Within HSE06 hybrid DFT, Co-site Pt (Pt_{Co}) (4-fold site) in Co12 Hf2 Si7 (space group P-6) (1 out of 24) is found to have a theoretical energy of the lowest unoccupied state relative to the highest occupied state of 0.000 eV.

Within DFT-LDA, Sc-site Hf (Hf_{Sc}) in Cu1 In1 Sc1 (space group P6₃/mmc) (1 out of 12) is found to have a density of states N(E) averaged over approximately E_F ± 0.4 eV of 0.688 states/eV per atom.

A neutral In vacancy (V_{In}) in As1 Ga1 In2 P2 (space group I-4m2) (30-atom supercell, referenced to the pure elements) was studied in r²SCAN+D3(BJ), where its formation energy equals 3.92 eV.

Within SOGGA, the (001) surface of CaCu4P2 (space group P42/mnm) (9.4 Å film) is found to have a work function φ of 4.08 eV.

InZnVF6 (space group P312) was studied in DFT (PBEsol), where its net magnetization equals 0.22 Bohr magnetons per atom.

Li-site Cd (Cd_{Li}) in Li2 O1 (space group Fm-3m) (1 out of 32) was studied in r2SCAN meta-GGA, where its theoretical largest energy gap near the Fermi level equals 3.515 eV and its theoretical energy of the lowest unoccupied state relative to the highest occupied state equals 0.593 eV. Measurements on undoped Li2 O1 (Fm-3m) find a band gap of 8.0 eV.

Within r²SCAN+SOC, As1 Cu3 S4 (space group P-43m) is found to have a density of states N(E) averaged over approximately E_F ± 0.4 eV of 0.349 states/eV per atom.

Within HSE06 hybrid DFT, Cu substituting for Ga (site 1 of 2) in hexagonal Ga2S3 (space group P61) (1 in 12) is found to have a theoretical largest energy gap near the Fermi level of 2.195 eV and a theoretical energy of the lowest unoccupied state relative to the highest occupied state of 2.195 eV. In experiments on undoped Ga2S3 (monoclinic, Cc), the band gap is 3.05 eV (single crystal, 300 K, thermoreflectance).